DFT results

Compound  Symmetry  Theory  Remark  Result  experiment
RuBe₂  #194  r2SCAN meta-GGA  metallic, and in good metals electrons carry most of the heat  electronic thermal conductivity from the Wiedemann–Franz law at room temperature 18 W/m-K; Pugh's ratio B/G 1.55; longitudinal elastic wave velocity (v_l) 7.51 km s⁻¹; speed of sound (transverse waves) 4.42 km s⁻¹; average sound speed v_avg 4.90 km s⁻¹; θ_Debye 690 K; lower limit of lattice thermal conductivity 2.0 W/m-K  -
HfMoGa  Imma  r2SCAN meta-GGA  metallic, and in good metals electrons carry most of the heat  electronic thermal conductivity from the Wiedemann–Franz law at room temperature 25 W/m-K; Pugh's ratio B/G 1.97; longitudinal elastic wave velocity (v_l) 5.09 km s⁻¹; speed of sound (transverse waves) 2.80 km s⁻¹; average sound speed v_avg 3.12 km s⁻¹; θ_Debye 360 K; lower limit of lattice thermal conductivity 0.89 W/m-K  -
ScRhCu₂  #123  r2SCAN meta-GGA  metallic, and in good metals electrons carry most of the heat  electronic thermal conductivity from the Wiedemann–Franz law at room temperature 66 W/m-K; Pugh's ratio B/G 2.37; longitudinal elastic wave velocity (v_l) 5.36 km s⁻¹; speed of sound (transverse waves) 2.78 km s⁻¹; average sound speed v_avg 3.12 km s⁻¹; θ_Debye 386 K; lower limit of lattice thermal conductivity 1.0 W/m-K  -
CaYAg₂Ga₄  #38  r2SCAN meta-GGA  metallic, and in good metals electrons carry most of the heat  electronic thermal conductivity from the Wiedemann–Franz law at room temperature 30 W/m-K; Pugh's ratio B/G 1.59; longitudinal elastic wave velocity (v_l) 4.57 km s⁻¹; speed of sound (transverse waves) 2.67 km s⁻¹; average sound speed v_avg 2.97 km s⁻¹; θ_Debye 327 K; lower limit of lattice thermal conductivity 0.76 W/m-K  -
BaCu₂Si  #194  r2SCAN meta-GGA  metallic, and in good metals electrons carry most of the heat  electronic thermal conductivity from the Wiedemann–Franz law at room temperature 31 W/m-K; Pugh's ratio B/G 2.36; longitudinal elastic wave velocity (v_l) 4.22 km s⁻¹; speed of sound (transverse waves) 2.19 km s⁻¹; average sound speed v_avg 2.45 km s⁻¹; θ_Debye 264 K; lower limit of lattice thermal conductivity 0.62 W/m-K  -
NiAgIn₄  #123  r2SCAN meta-GGA  metallic, and in good metals electrons carry most of the heat  electronic thermal conductivity from the Wiedemann–Franz law at room temperature 96 W/m-K; Pugh's ratio B/G 2.37; longitudinal elastic wave velocity (v_l) 3.78 km s⁻¹; speed of sound (transverse waves) 1.96 km s⁻¹; average sound speed v_avg 2.20 km s⁻¹; θ_Debye 235 K; lower limit of lattice thermal conductivity 0.55 W/m-K  -
CaAuGa₆  #123  r2SCAN meta-GGA  metallic, and in good metals electrons carry most of the heat  electronic thermal conductivity at room temperature from the Wiedemann–Franz law (PBEsol) 31 W/m-K; Pugh's ratio B/G 5.39; longitudinal elastic wave velocity (v_l) 3.49 km s⁻¹; speed of sound (transverse waves) 1.35 km s⁻¹; average sound speed v_avg 1.53 km s⁻¹; θ_Debye 169 K; lower limit of lattice thermal conductivity 0.48 W/m-K  -
Hf₂TaNbC₄  #10  r2SCAN meta-GGA  metallic, and in good metals electrons carry most of the heat  electronic thermal conductivity from the Wiedemann–Franz law at room temperature 37 W/m-K; Pugh's ratio B/G 1.34; longitudinal elastic wave velocity (v_l) 6.91 km s⁻¹; speed of sound (transverse waves) 4.23 km s⁻¹; average sound speed v_avg 4.67 km s⁻¹; θ_Debye 611 K; lower limit of lattice thermal conductivity 1.7 W/m-K  -
MgZnGaAl₂  #107  r2SCAN meta-GGA  metallic, and in good metals electrons carry most of the heat  electronic thermal conductivity from the Wiedemann–Franz law at room temperature 79 W/m-K; Pugh's ratio B/G 1.72; longitudinal elastic wave velocity (v_l) 5.71 km s⁻¹; speed of sound (transverse waves) 3.27 km s⁻¹; average sound speed v_avg 3.63 km s⁻¹; θ_Debye 412 K; lower limit of lattice thermal conductivity 0.99 W/m-K  -
Sc₂TiAlC  #123  r2SCAN meta-GGA  metallic, and in good metals electrons carry most of the heat  electronic thermal conductivity from the Wiedemann–Franz law at room temperature 25 W/m-K; Pugh's ratio B/G 1.21; longitudinal elastic wave velocity (v_l) 8.55 km s⁻¹; speed of sound (transverse waves) 5.36 km s⁻¹; average sound speed v_avg 5.91 km s⁻¹; θ_Debye 686 K; lower limit of lattice thermal conductivity 1.6 W/m-K  -
Mg₃Pd₄In₂  #164  r2SCAN meta-GGA  metallic, and in good metals electrons carry most of the heat  electronic thermal conductivity from the Wiedemann–Franz law at room temperature 78 W/m-K; Pugh's ratio B/G 3.72; longitudinal elastic wave velocity (v_l) 4.25 km s⁻¹; speed of sound (transverse waves) 1.89 km s⁻¹; average sound speed v_avg 2.14 km s⁻¹; θ_Debye 247 K; lower limit of lattice thermal conductivity 0.68 W/m-K  -
VWPd4  P4/mmm  r2SCAN meta-GGA  metallic, and in good metals electrons carry most of the heat  electronic thermal conductivity at room temperature from the Wiedemann–Franz law (PBEsol) 58 W/m-K; Pugh's ratio B/G 2.35; longitudinal elastic wave velocity (v_l) 5.01 km s⁻¹; speed of sound (transverse waves) 2.61 km s⁻¹; average sound speed v_avg 2.92 km s⁻¹; θ_Debye 354 K; lower limit of lattice thermal conductivity 0.94 W/m-K  -
BaAuSn₃  #107  r2SCAN meta-GGA  metallic, and in good metals electrons carry most of the heat  electronic thermal conductivity from the Wiedemann–Franz law at room temperature 37 W/m-K; Pugh's ratio B/G 2.44; longitudinal elastic wave velocity (v_l) 3.29 km s⁻¹; speed of sound (transverse waves) 1.69 km s⁻¹; average sound speed v_avg 1.90 km s⁻¹; θ_Debye 184 K; lower limit of lattice thermal conductivity 0.40 W/m-K  -
CaRh2B2  Fddd  r2SCAN meta-GGA  metallic, and in good metals electrons carry most of the heat  electronic thermal conductivity from the Wiedemann–Franz law at room temperature 19 W/m-K; Pugh's ratio B/G 2.83; longitudinal elastic wave velocity (v_l) 6.21 km s⁻¹; speed of sound (transverse waves) 3.04 km s⁻¹; average sound speed v_avg 3.42 km s⁻¹; θ_Debye 419 K; lower limit of lattice thermal conductivity 1.2 W/m-K  -
Er2MgGe2  P4/mbm  r2SCAN meta-GGA  metallic, and in good metals electrons carry most of the heat  electronic thermal conductivity from the Wiedemann–Franz law at room temperature 23 W/m-K; Pugh's ratio B/G 1.26; longitudinal elastic wave velocity (v_l) 4.67 km s⁻¹; speed of sound (transverse waves) 2.89 km s⁻¹; average sound speed v_avg 3.19 km s⁻¹; θ_Debye 341 K; lower limit of lattice thermal conductivity 0.75 W/m-K  -
BaRu2P2  I4/mmm  r2SCAN meta-GGA  metallic, and in good metals electrons carry most of the heat  electronic thermal conductivity from the Wiedemann–Franz law at room temperature 35 W/m-K; Pugh's ratio B/G 1.87; longitudinal elastic wave velocity (v_l) 5.00 km s⁻¹; speed of sound (transverse waves) 2.80 km s⁻¹; average sound speed v_avg 3.11 km s⁻¹; θ_Debye 342 K; lower limit of lattice thermal conductivity 0.80 W/m-K  -
LaAu₂In₂  #139  r2SCAN meta-GGA  metallic, and in good metals electrons carry most of the heat  electronic thermal conductivity at room temperature from the Wiedemann–Franz law (PBEsol) 34 W/m-K; Pugh's ratio B/G 3.57; longitudinal elastic wave velocity (v_l) 3.38 km s⁻¹; speed of sound (transverse waves) 1.53 km s⁻¹; average sound speed v_avg 1.72 km s⁻¹; θ_Debye 178 K; lower limit of lattice thermal conductivity 0.43 W/m-K  -
Zr4AuIn3  P4/mmm  r2SCAN meta-GGA  metallic, and in good metals electrons carry most of the heat  electronic thermal conductivity from the Wiedemann–Franz law at room temperature 29 W/m-K; Pugh's ratio B/G 2.04; longitudinal elastic wave velocity (v_l) 4.49 km s⁻¹; speed of sound (transverse waves) 2.44 km s⁻¹; average sound speed v_avg 2.73 km s⁻¹; θ_Debye 293 K; lower limit of lattice thermal conductivity 0.68 W/m-K  -
orthorhombic MnFeP  -  r2SCAN meta-GGA  metallic, and in good metals electrons carry most of the heat  electronic thermal conductivity at room temperature from the Wiedemann–Franz law (PBEsol) 8.5 W/m-K; Pugh's ratio B/G 1.73; longitudinal elastic wave velocity (v_l) 7.02 km s⁻¹; speed of sound (transverse waves) 4.01 km s⁻¹; average sound speed v_avg 4.46 km s⁻¹; θ_Debye 586 K; lower limit of lattice thermal conductivity 1.6 W/m-K  -
HoNiSi₂  #63  r2SCAN meta-GGA  metallic, and in good metals electrons carry most of the heat  electronic thermal conductivity from the Wiedemann–Franz law at room temperature 40 W/m-K; Pugh's ratio B/G 1.85; longitudinal elastic wave velocity (v_l) 5.63 km s⁻¹; speed of sound (transverse waves) 3.16 km s⁻¹; average sound speed v_avg 3.51 km s⁻¹; θ_Debye 416 K; lower limit of lattice thermal conductivity 1.1 W/m-K  -
Y₂ZrRh₃  #164  r2SCAN meta-GGA  metallic, and in good metals electrons carry most of the heat  electronic thermal conductivity at room temperature from the Wiedemann–Franz law (PBEsol) 35 W/m-K; Pugh's ratio B/G 3.98; longitudinal elastic wave velocity (v_l) 4.60 km s⁻¹; speed of sound (transverse waves) 2.00 km s⁻¹; average sound speed v_avg 2.25 km s⁻¹; θ_Debye 251 K; lower limit of lattice thermal conductivity 0.67 W/m-K  -
Sc₄Mg₃Al  #123  r2SCAN meta-GGA  metallic, and in good metals electrons carry most of the heat  electronic thermal conductivity from the Wiedemann–Franz law at room temperature 18 W/m-K; Pugh's ratio B/G 1.75; longitudinal elastic wave velocity (v_l) 6.20 km s⁻¹; speed of sound (transverse waves) 3.53 km s⁻¹; average sound speed v_avg 3.92 km s⁻¹; θ_Debye 415 K; lower limit of lattice thermal conductivity 0.93 W/m-K  -
Rh₆Al₂B  #225  r2SCAN meta-GGA  metallic, and in good metals electrons carry most of the heat  electronic thermal conductivity at room temperature from the Wiedemann–Franz law (PBEsol) 38 W/m-K; Pugh's ratio B/G 2.30; longitudinal elastic wave velocity (v_l) 6.26 km s⁻¹; speed of sound (transverse waves) 3.28 km s⁻¹; average sound speed v_avg 3.67 km s⁻¹; θ_Debye 462 K; lower limit of lattice thermal conductivity 1.3 W/m-K  -
MgHfZrAg  #99  r2SCAN meta-GGA  metallic, and in good metals electrons carry most of the heat  electronic thermal conductivity from the Wiedemann–Franz law at room temperature 43 W/m-K; Pugh's ratio B/G 1.76; longitudinal elastic wave velocity (v_l) 4.26 km s⁻¹; speed of sound (transverse waves) 2.42 km s⁻¹; average sound speed v_avg 2.69 km s⁻¹; θ_Debye 291 K; lower limit of lattice thermal conductivity 0.67 W/m-K  -
ZrRh₂Zn  #225  r2SCAN meta-GGA  metallic, and in good metals electrons carry most of the heat  electronic thermal conductivity from the Wiedemann–Franz law at room temperature 50 W/m-K; Pugh's ratio B/G 2.64; longitudinal elastic wave velocity (v_l) 5.42 km s⁻¹; speed of sound (transverse waves) 2.72 km s⁻¹; average sound speed v_avg 3.05 km s⁻¹; θ_Debye 365 K; lower limit of lattice thermal conductivity 0.98 W/m-K  -
Sc₂ZrGaC  #123  r2SCAN meta-GGA  metallic, and in good metals electrons carry most of the heat  electronic thermal conductivity at room temperature from the Wiedemann–Franz law (PBEsol) 24 W/m-K; Pugh's ratio B/G 1.24; longitudinal elastic wave velocity (v_l) 7.12 km s⁻¹; speed of sound (transverse waves) 4.44 km s⁻¹; average sound speed v_avg 4.89 km s⁻¹; θ_Debye 557 K; lower limit of lattice thermal conductivity 1.3 W/m-K  -
NbCuAl₂  #123  r2SCAN meta-GGA  metallic, and in good metals electrons carry most of the heat  electronic thermal conductivity from the Wiedemann–Franz law at room temperature 94 W/m-K; Pugh's ratio B/G 1.55; longitudinal elastic wave velocity (v_l) 6.81 km s⁻¹; speed of sound (transverse waves) 4.01 km s⁻¹; average sound speed v_avg 4.45 km s⁻¹; θ_Debye 540 K; lower limit of lattice thermal conductivity 1.4 W/m-K  -
CaCu5-type EuCu₅  -  r2SCAN meta-GGA  metallic, and in good metals electrons carry most of the heat  electronic thermal conductivity at room temperature from the Wiedemann–Franz law (PBEsol) 67 W/m-K; Pugh's ratio B/G 2.48; longitudinal elastic wave velocity (v_l) 4.28 km s⁻¹; speed of sound (transverse waves) 2.19 km s⁻¹; average sound speed v_avg 2.46 km s⁻¹; θ_Debye 296 K; lower limit of lattice thermal conductivity 0.79 W/m-K  -
Mn₃PdN antiperovskite  -  r2SCAN meta-GGA  metallic, and in good metals electrons carry most of the heat  electronic thermal conductivity at room temperature from the Wiedemann–Franz law (PBEsol) 10 W/m-K; Pugh's ratio B/G 1.78; longitudinal elastic wave velocity (v_l) 5.62 km s⁻¹; speed of sound (transverse waves) 3.19 km s⁻¹; average sound speed v_avg 3.55 km s⁻¹; θ_Debye 454 K; lower limit of lattice thermal conductivity 1.2 W/m-K  -
LaAgGa₂Al₄  #123  r2SCAN meta-GGA  metallic, and in good metals electrons carry most of the heat  electronic thermal conductivity from the Wiedemann–Franz law at room temperature 26 W/m-K; Pugh's ratio B/G 1.86; longitudinal elastic wave velocity (v_l) 5.20 km s⁻¹; speed of sound (transverse waves) 2.91 km s⁻¹; average sound speed v_avg 3.24 km s⁻¹; θ_Debye 358 K; lower limit of lattice thermal conductivity 0.84 W/m-K  -
tricopper silicide (Cu₃Si)  #139  r2SCAN meta-GGA  metallic, and in good metals electrons carry most of the heat  electronic thermal conductivity from the Wiedemann–Franz law at room temperature 130 W/m-K; Pugh's ratio B/G 2.47; longitudinal elastic wave velocity (v_l) 5.68 km s⁻¹; speed of sound (transverse waves) 2.91 km s⁻¹; average sound speed v_avg 3.26 km s⁻¹; θ_Debye 429 K; lower limit of lattice thermal conductivity 1.2 W/m-K  -
LuCuAs₂  #129  r2SCAN meta-GGA  metallic, and in good metals electrons carry most of the heat  electronic thermal conductivity from the Wiedemann–Franz law at room temperature 32 W/m-K; Pugh's ratio B/G 2.05; longitudinal elastic wave velocity (v_l) 4.26 km s⁻¹; speed of sound (transverse waves) 2.32 km s⁻¹; average sound speed v_avg 2.59 km s⁻¹; θ_Debye 295 K; lower limit of lattice thermal conductivity 0.72 W/m-K  Debye temperature = 215 K (polycrystal, calorimetric, heat-pulse calorimetry)